Computed values

Measurements on AuIn2 (Fm-3m) find a volume of 22.91 Å³/atom (diffraction). With DFT-LDA, we obtain for cubic AuIn2 (Fm-3m) a volume per atom of 22 Å3/atom.

Calculations on Pt2NiAl (P4/mmm) with HSE06 hybrid DFT yield a formation energy from the elements of -0.8 eV atom⁻¹.